Task: estimate the GGA-PBEsol result for B2 LuZn (Pm-3m) (-1.6% biaxial strain in the (001) plane).
Answer: volume 20.0 A^3/atom
In experiments on unstrained LuZn (Pm-3m), the volume is 21.27 Å³/atom (diffraction).

Task: estimate the SevenNet-0 (machine-learned potential) result for monoclinic ScZr5 (Cm, No. 8) (P = 0.5 GPa).
Answer: volume 23.4 A^3/atom

Task: estimate the PET-OMat-S (machine-learned potential) result for hexagonal BaRh3Ni2 (P6/mmm, No. 191).
Answer: formation energy 0.03 eV atom⁻¹

Q: What does mBEEF give for orthorhombic CaSnO2 (Pmmn, No. 59) (remark: doubtful: it includes the strain energy of another functional's geometry)?
A: The formation energy is -2.19 eV atom⁻¹.

Q: What does PET-OMat-S (machine-learned potential) give for monoclinic HgPbZn2Te4 (C2/m, No. 12)?
A: The volume is 28.0 A^3/atom.

Q: What does GW (G₀W₀@r²SCAN) give for monoclinic RuO4 (C2/c, No. 15) (-3% biaxial strain in (100), no Poisson relaxation)?
A: The theoretical band-gap energy is 4.55 eV.

Q: What does GGA-PBEsol give for monoclinic Mn6Ga2Al (C2/m, No. 12) (remark: doubtful)?
A: The formation energy is -0.05 eV atom⁻¹.

Q: What does HSE give for monoclinic CdAl4Se7 (C2/c, No. 15)?
A: The theoretical smallest direct gap is 1.838 eV.